First-principles data

## Ti5Nb2N7 (C2/m), C2/m order with 38% unlike pairs
PBE results
V/N: 9.9 A^3/atom

## ScNbPS2 (R3m), -1.5% biaxial strain in the (0001) plane
PBE+D3(BJ) results
V/N: 18.2 A^3/atom

## NbMnSi (P-62m, hexagonal), under biaxial strain of +3% in the (0001) plane
PET-OMat-S (machine-learned potential) results
V/N: 14.5 A^3/atom
measured: unstrained NbMnSi (P-62m): volume = 14.07 Å³/atom (diffraction)

## Y6ScInN8 (C2/m, monoclinic)
SevenNet-0 (machine-learned potential) results
V/N: 14.2 A^3/atom